| Crystal | Symmetry | System | Functional | Calculated smallest direct gap [eV] | experiment |
|---|---|---|---|---|---|
| Mg1 N2 Sr1 Zn1 | No. 13 | - | r2SCAN meta-GGA | 1.410 | - |
| B1 O4 Sb1 | No. 181 | - | revTPSS | 2.346 | - |
| rhombohedral tungsten disulfide | - | -2.4% biaxial strain in the (0001) plane | HSE06@PBE | 2.894 | unstrained WS2 (3R, R3m): smallest direct gap = 2.06 eV (77 K, A exciton transition energy, exciton binding not added) |
| NaGaSi2O6 clinopyroxene | - | +2.25% uniaxial strain along [100] | GLLB-SC | 7.046 | - |
| K2 O7 Zn6 | No. 136 | +1.5% biaxial strain in the (100) plane, other dimensions held | HSE06 hybrid DFT | 2.454 | - |
| WSSe | P3m1 | - | HSE06@PBE | 1.412 | WSSe (alloy, P63/mmc): optical gap = 1.77 eV (1 layer, micro-photoluminescence peak) |
| Al1 B3 N4 | No. 215 | - | HSE06@PBE | 4.998 | - |
| cubic cesium lead bromide | No. 221 | -2% biaxial strain in the (111) plane | DFT (PBE) | 1.640 | - |
| ordered Sn0.25Ge0.75O2 | No. 47 | - | HSE06 hybrid DFT | 2.495 | - |
| ordered Cd0.75Zn0.25S | No. 215 | +0.5% biaxial strain in the (001) plane | DFT (PBEsol) | 1.175 | - |
| gallium selenide | No. 194 | on the lattice of GaS | PBE+D3(BJ) | 1.607 | unstrained GaSe (P63/mmc): smallest direct gap = 1.97 eV (powder, diffuse reflectance) |
| antifluorite potassium hexachlorostannate | - | - | MS2 | 2.990 | - |
| Si2GeO6 | C2 | - | DFT-LDA | 4.796 | - |
| baddeleyite-type titanium dioxide | No. 14 | +3% biaxial strain in the (100) plane | HSE06 hybrid DFT | 3.834 | unstrained TiO2 (anatase, I41/amd): smallest direct gap = 3.5 eV |
| CSi9 | I-4 | +4.5% shear strain between [100] and [001] | HSE03 | 1.363 | - |
| Nb1 Re1 S6 W1 | - | atomically thin sheet, +2.4% biaxial strain in its plane | DFT (PBE) | 1.217 | - |